DFT results

1. Hg1 Mg3 Se4 in #215, (111)-plane biaxial strain: +0.8%: DFT (PBEsol) (remark: without LO-TO splitting) highest Γ-point phonon frequency 291 cm⁻¹
2. LaPdNiZn in R3m: HSE12s near-Fermi-level density of states (DOS, window half-width ≈ 0.2 eV) 0.416 states/eV per atom, average Fermi velocity 4.937 10⁵ m/s
3. rock-salt InN, +1% axial strain in the [111] direction: HSE06 hybrid DFT theoretical bandgap energy 1.0 eV [expt.: unstrained InN (P63mc): band gap 0.7 eV (photoluminescence)]
4. Ga1 Hf2 P1 in #194: MACE-MPA-0 (machine-learned potential) cell volume per atom 19 Å³ per atom